DFT results

compound, symmetry, case, functional, result, measured
PuNi3-type Fe₃Th, -, -, DFT (r2SCAN), V/N 16.4 A^3/atom, volume = 16.27 Å³/atom (diffraction)
ZrTlS₂, P6₃/mmc, nonmagnetic calculation, DFT (r2SCAN), V/N 26.1 A^3/atom, -
GaFeMnSe₄, I4̄, transition: Curie, "r²SCAN linear response, mean field", mean-field Curie temperature from linear-response theory 745 K, -
plumboselite (Pb3O2(SeO3)), Cmc21, -, evGW0, computed bandgap 3.95 eV, -
ZnNiF4, Cmmm, -, DFT (r2SCAN), computed lowest direct bandgap 3.40 eV, -
U₂YbON₂, I4/mmm, -, "PBEsol, Reuss's bound at 300 K", "BR (300 K, PBEsol) 186.4 GPa", -
GaMn₃C, Pm3̄m, -, DFT (r2SCAN), volumetric mass density 6.50 g/cm3; energy above the lowest-energy combination of other phases -8 meV atom⁻¹; atomization energy per atom 4.19 eV atom⁻¹; DOS at EF 0.46 per eV per atom, -
YHf2NbO8, Cm, -, DFT (r2SCAN), magnetization M 0.00 Bohr magnetons per atom, -